DFT results

| Formula | Symmetry | Case | Theory | Remark | Result | experimental value |
|---|---|---|---|---|---|---|
| Sc<sub>3</sub>GeO | Pm-3m, #221 | - | DFT (r2SCAN) | - | net magnetization 0.0 Bohr magnetons per atom | - |
| Ca<sub>2</sub>(O<sub>2</sub>)F<sub>2</sub> | P2<sub>1</sub>/m, #11 | - | hybrid DFT (HSE06) | - | theoretical band gap 5.1 eV | - |
| strontium zinc oxide (SrZnO<sub>2</sub>) | Cmcm, #63 | - | DFT (r2SCAN) | - | theoretical minimum direct band gap 2.71 eV | SrZnO2 (Pnma): band gap = 3.95 eV (nanostructure, optical absorption edge) |
| Ge3Sb4Te3 | R3m | - | r2SCAN+rVV10 | - | ΔH<sub>f</sub> 0.0 eV per atom | - |
| Cu2(NH3)4SO4 | I-42d | - | r2SCAN+U | - | G-modulus 6 GPa; E 18 GPa | - |
| Ta<sub>3</sub>Ru<sub>2</sub> | R-3m, #166 | - | a learned potential, in random cells that it relaxed and DFT didn't | - | chemical ordering energy from an ML potential on its own optimized structures, without DFT reoptimization 160 meV atom⁻¹ | - |
| Pt2IrSe4 | R-3m | start: r²SCAN | G₀W₀@r2SCAN | - | excited-electron lifetime at 2 eV from one-shot GW 6.8 fs; electron inelastic mean free path λ at 2 eV in the G0W0 approximation 2.2 nm; hot-hole lifetime at 2 eV (G0W0) 4.3 fs; inelastic mean free path (IMFP) of 2 eV holes from G₀W₀ 1.0 nm; electron inelastic mean free path λ at 5 eV in the G0W0 approximation 1.0 nm | - |
| V<sub>2</sub>ReMn | P4/mmm, #123 | - | DFT (r2SCAN) | - | net magnetization 0.1 Bohr magnetons per atom | - |
| YTa<sub>2</sub>NbO<sub>6</sub> | Cmcm, #63 | temperature: 300 | hybrid DFT (HSE06) | - | lattice thermal conductivity along the c axis at room temperature (BTE, HSE06) 9.54 W/m·K | - |
| Sc2TeSe2 | Immm | - | phonons at Γ and the response to a field (r2SCAN+rVV10) | - | ε<sub>static</sub> as supplied to AMSET 20.7; effective energy of the polar optical phonons 33 meV | - |
| Tl<sub>7</sub>Bi<sub>5</sub> | Cm, #8 | - | r2SCAN+rVV10, Reuss's bound at 300 K | - | K<sub>R</sub> (300 K, r2SCAN+rVV10) 27.3 GPa | - |
| ZrN | P63/mmc | - | DFT (r2SCAN) | - | mass density 7.25 g/cm3; cohesive energy (E<sub>coh</sub>) 7.13 eV per atom; D(E<sub>F</sub>) 0.252 per eV per atom | ZrN (cubic, Fm-3m): cohesive energy = 7.51 eV per atom (atomization energy from thermochemical data at 298 K); ZrN (fcc, Fm-3m): density = 7.32 g/cm³ |
| (131)-oriented YNiSi<sub>2</sub> surface | Cmcm, #63 | spin-restricted | DFT (r2SCAN) | - | workfunction 4.0 eV | - |
| NaAuGa<sub>2</sub>S<sub>4</sub> | Cm, #8 | - | r2SCANh | - | V/N 23 Å^3/atom | - |
| (0001)-oriented MoGeSi surface | P3<sub>2</sub>12, #153 | - | DFT (r2SCAN) | - | surface energy σ 1.7 J/m2 | - |
| mercurous tungstate (Hg<sub>2</sub>WO<sub>4</sub>) | Pc, #7 | - | hybrid DFT (HSE06) | - | net magnetization 0.0 Bohr magnetons per atom | - |
| rock-salt nickel(II) oxide | - | temperature: 300, mass of: O, mass: 4.0 | Boltzmann equation in r2SCAN+U, with O's mass set to 4 | without scattering by spins | lattice thermal conductivity along the b axis at room temperature (BTE, r2SCAN+U) with the atomic mass of one element modified 88.53 W/m·K; κ<sub>L</sub> along c at room temperature (r2SCAN+U BTE, modified mass for one element) 88.53 W/m·K | - |
| Li<sub>3</sub>CuS<sub>8</sub> | Pc, #7 | - | DFT (r2SCAN) | - | net magnetization 0.0 Bohr magnetons per atom | - |
| Ga2Al3BiSb3As | P1 | - | DFT (r2SCAN) | - | ΔH<sub>f</sub> -0.3 eV per atom | - |
| BiRhSe | P2<sub>1</sub>3, #198 | - | r2SCAN+rVV10 | - | V/N 21 Å^3/atom | - |
| Li2NiCuH6 | Fm-3m | spin-orbit: if heavy | isotropic Eliashberg theory in r2SCAN | - | superconducting T<sub>c</sub> within the isotropic approximation to Eliashberg theory 5.0 K | - |
| Dy2Ni3B6 | Cmmm | compare: mixture | LDA against the same mixture | - | formation energy with respect to competing phases (LDA) -7 meV atom⁻¹ | - |
| double perovskite Ba<sub>2</sub>MgTeO<sub>6</sub> | - | - | hybrid DFT (HSE06) | - | V/N 13 Å^3/atom | - |
| Si<sub>3</sub>As<sub>4</sub> | C2/m, #12 | - | DFT (r2SCAN) | - | theoretical band gap 1.0 eV | - |
| La<sub>2</sub>Rh<sub>2</sub>O<sub>7</sub> | Fd-3m, #227 | - | DFT (r2SCAN) | - | ΔH<sub>f</sub> -2.2 eV per atom | - |
| NbMoC<sub>2</sub> | P6<sub>3</sub>/mmc, #194 | - | DFT (r2SCAN) | - | incompressibility 331 GPa | - |
| RaBaSi | Pnma, #62 | - | DFT (r2SCAN) | - | V/N 40 Å^3/atom | - |
| LaSbSiO<sub>6</sub> | P312, #149 | - | hybrid DFT (HSE06) | - | V/N 13 Å^3/atom | - |
| CeZr<sub>2</sub>GeO<sub>8</sub> | I-42m, #121 | - | DFT (r2SCAN) | without LO-TO splitting | highest optical phonon frequency at Γ 741 1/cm | - |
| Na2LaAlS4 | I-42m | - | DFT (r2SCAN) | - | mass density 3.04 g/cm3; energy relative to the most stable decomposition products 113 meV atom⁻¹; cohesive energy (E<sub>coh</sub>) 4.35 eV per atom | - |
| Li2Ni3TiO8 | P212121 | - | r2SCAN+U | - | incompressibility 137 GPa | - |
| W<sub>2</sub>MnB<sub>2</sub> | Immm, #71 | - | DFT (r2SCAN) | - | V/N 11 Å^3/atom | W2MnB2 (P4/mbm): volume = 10.58 Å³/atom (diffraction) |